Calculations on monoclinic tin rhenium selenide SnReSe4 in P2/m with PBE (remark: doubtful: it includes the strain energy of another functional's geometry) yield an energy of formation of -0.14 eV per atom.

Calculations on tetragonal tantalum niobium carbide TaNbC2 in P4/mmm with PBEsol yield a density of states within about 0.2 eV of the Fermi level of 0.332 states/eV per atom and a mean Fermi velocity of 8.647 10⁵ m/s.

With PBE, we obtain for orthorhombic CoNiGeSi in Pmn2_1 (under uniaxial strain of -0.75% in the [100] direction) a lattice constant a of 3.228 Å, a lattice constant b of 5.336 Å, a lattice constant c of 5.890 Å, a density of 7.147 g/cm³, a mean distance to the nearest neighbour of 2.308 Å and a shortest distance from Si to its first shell of neighbours of 2.261 Å.

Calculations on thortveitite-type cadmium pyrovanadate with GW (G0W0@PBE) yield a calculated smallest direct gap of 4.538 eV.

Calculations on rhombohedral dimolybdenum nitride in R-3m with PW91 yield a density of states within about 0.2 eV of the Fermi level of 0.586 states/eV per atom and a mean Fermi velocity of 3.970 10⁵ m/s.

Calculations on trigonal magnesium zinc selenide MgZnSe2 in P3m1 with PBE yield a calculated smallest direct gap of 1.564 eV.

With EAM (force field), we obtain for AgAl3 in Cmmm (+1.6% uniaxial strain along [010], other dimensions held) an energy relative to the unstrained cell of 1.499 meV/atom and a uniaxial stress, positive in tension of 1.713 GPa.

Calculations on trigonal indium aluminum antimonide InAlSb2 in P3m1 with PET-OMat-S (machine-learned potential) (remark: without LO-TO splitting) yield a top optical phonon of 290 cm⁻¹.

Calculations on B1 silicon carbide with PBE yield a volume of 8.4 Å³ per atom. Experiment gives SiC (27-layer polytype, R3m) a volume of 10.34 Å³/atom (diffraction).

With rev-vdW-DF2, we obtain for white tin (tin) a volume of 29.6 Å³ per atom. When Sn (I41/amd) is measured, the volume is 27.06 Å³/atom (298 K, diffraction).

Calculations on T1-phase NaNbO3 in Cmcm (-4.5% biaxial strain in the (001) plane) with HSE06@PBE yield a calculated band gap of 3.66 eV. In experiments on unstrained NaNbO3 (perovskite, Pbcm), the band gap is 3.3 eV.

Calculations on β-tin germanium in I4_1/amd with WC yield a density of states within about 0.2 eV of the Fermi level of 0.390 states/eV per atom and a mean Fermi velocity of 13.55 10⁵ m/s.

With LDA, we obtain for tetragonal MgB2H8 in P4_2nm ((100)-plane biaxial strain: +1%) a hole mass (harmonic mean over directions) of 1.792 m_e.

Calculations on Ni4SiGe3 in Pmn21 (-1.5% uniaxial strain along [001]) with SCAN yield a density of states within about 0.4 eV of the Fermi level of 0.282 states/eV per atom.

With PBEsol+D3, we obtain for tetragonal Ga3As2Bi in I-4m2 an energy of formation of -0.15 eV per atom.

Calculations on Na2MnCoAs2 in P-4m2 with MACE-MPA-0 (machine-learned potential) (remark: without LO-TO splitting) yield a top optical phonon of 223 cm⁻¹.

With SevenNet-l3i5 (machine-learned potential), we obtain for GaAl3O6 in Cm (-0.8% uniaxial strain along [001]) an energy relative to the unstrained cell of 0.543 meV/atom and a uniaxial stress, positive in tension of -2.175 GPa.

Calculations on TiTaRuAl in F-43m (at 2 GPa) with optB86b-vdW yield a volume of 15.5 Å³ per atom.

Calculations on cuprite (copper(I) oxide) with MACE-MPA-0 (machine-learned potential) yield a bulk modulus of 115 GPa. Experimentally, it has a bulk modulus of 105 GPa.

With r2SCAN, we obtain for tetragonal hafnium titanate in P-4m2 (remark: doubtful: it includes the strain energy of another functional's geometry) an energy of formation of -3.52 eV per atom. Experiment gives HfTiO4 (orthorhombic alpha-PbO2 type, disordered, Pbcn) a formation enthalpy of -2034 kJ/mol (powder, 298 K, oxide-melt solution calorimetry with tabulated oxide enthalpies).

With PBE, we obtain for trigonal Re2S3Se in P3m1 (in the W2S3Se lattice) a density of states within about 0.2 eV of the Fermi level of 0.789 states/eV per atom, a spin polarisation near the Fermi level of 17.74 % and a largest spin moment on one atom of 0.378 μB.

With LDA, we obtain for rhombohedral Au2AgSn3 intermetallic in R-3c a density of states within about 0.4 eV of the Fermi level of 0.363 states/eV per atom.

With PBE, we obtain for BaCaYBiO6 in F-43m (on the lattice of BaCaYSbO6) a mean distance to the nearest neighbour of 2.245 Å and a mean distance from the Bi site to its 6 nearest neighbours of 2.053 Å.

Calculations on orthorhombic tantalum chromium carbide Ta2CrC3 in Immm with PBEsol yield a density of states within about 0.2 eV of the Fermi level of 0.335 states/eV per atom, a spin polarisation near the Fermi level of 16.07 % and a largest spin moment on one atom of 1.889 μB.